Calculated properties

CuLiCsF₄ [P4/mmm] by rVV10 -> atomic volume 16.0 A^3/atom
Ni₄YB [P6/mmm], +2.4% (10-10) biaxial strain by DFT-PBEsol -> atomic volume 12.3 A^3/atom
Ni₂Pd₂GeSi [P-6m2] by MACE-MPA-0 (machine-learned potential) -> atomic volume 13.1 A^3/atom
YAlN2 [R-3m] by DFT-PBEsol -> atomic volume 11.3 A^3/atom
Mo₂CoMgO₈ [C2/m] by PBE+U -> cell parameter a 10.35 Å, unit-cell parameter b 9.413 Å, unit cell dimension c 7.106 Å, conventional-cell β 107.3 °
scheelite-type zirconium silicate by SevenNet-0+D3(BJ) (machine-learned potential) -> atomic volume 10.0 A^3/atom [measured: volume 9.81 Å³/atom (diffraction)]
SnGeO4 [Cmmm], +2% biaxial strain in the (001) plane by GW (G0W0 from PBE) -> computed energy gap 2.37 eV
ZnK₃H₅ [I4/mcm] by DFT-PBEsol -> cell parameter a 7.347 Å, unit cell dimension c 10.99 Å, volumetric mass density 2.101 g cm⁻³, mean NN distance 2.116 Å, minimum first-shell coordination distance d_min of H 1.643 Å, first-shell H bond distance (max.) 2.748 Å [measured: a = 7.582, c = 11.167 Å (diffraction)]
Al₂Ga₂InP₅ [R3m] by PET-MAD-S 1.6 (machine-learned potential) (remark: without LO-TO splitting) -> highest optical phonon frequency at Γ 470 cm-1
Pd [Fm-3m] by CHGNet 0.3.0 (machine-learned potential) -> bulk modulus 161 GPa [measured: bulk modulus 184 GPa (fcc)]
rock-salt InAs [Fm-3m], +1.6% biaxial strain in the (111) plane by PBEsol+SOC -> density of electronic states g(E) within roughly 0.2 eV on either side of the Fermi level 0.570 states/eV per atom, mean carrier speed at the Fermi energy 8.131 10⁵ m/s
Ru₂LuSi₂ [I4/mmm], in the unit cell of LaRu₂Si₂ by DFT-PBEsol -> computed energy gap 0.00 eV
cubic perovskite CaSnO3 [Pm-3m] by DFT-r2SCAN (remark: doubtful) -> directional harmonic mean hole mass ⟨1/m_h*⟩⁻¹ 1.042 m₀
chalcopyrite silver thiogallate, initial space group I-42d by GLLB-SC -> computed lowest direct bandgap 2.230 eV [measured: band gap 2.73 eV]
ordered TiGe₀.₅Si₀.₅ [C222] by PET-MAD-S 1.6 (machine-learned potential) (remark: without LO-TO splitting) -> highest optical phonon frequency at Γ 368 cm-1
ordered InCl₀.₅Br₀.₅, atomically thin sheet, under an in-plane biaxial strain of +3% by DFT-PBEsol -> effective mass of electrons 0.30 m₀
MgZnO2 [R3m], +3% biaxial strain in the (0001) plane by GW (G0W0 from PBE) -> computed energy gap 3.08 eV [measured: MgZnO2 (alloy, P63mc): band gap 4.5 eV (film)]
Ta₂LaLiO₆ [P4/mmm] by SevenNet-l3i5 (machine-learned potential) -> formation energy per atom -2.71 eV per atom
Pt4S3Se4Te [Cm] by PBE+D3(BJ) -> density of electronic states g(E) within roughly 0.4 eV on either side of the Fermi level 0.322 states/eV per atom
CsAsCl₄ [Cmmm] by DFT-r2SCAN -> formation energy per atom -1.16 eV per atom
zinc blende gallium arsenide, +4.5% [110]/[001] shear strain by GW (G0W0 from PBE) -> computed energy gap 0.74 eV [measured: unstrained GaAs (zincblende, F-43m): band gap 1.42 eV (300 K, spectroscopic ellipsometry)]
Sn₈AuSb [C222], -2.4% (001) biaxial strain by PET-OMAD-S (machine-learned potential) -> atomic volume 26.2 A^3/atom
AlW₆SiC₄ [P-6m2], [1-100] axis strained uniaxially by -2% by DFT-PBEsol -> computed energy gap 0.00 eV
Janus SnSSe by PBE+D3(BJ)+SOC -> computed lowest direct bandgap 1.170 eV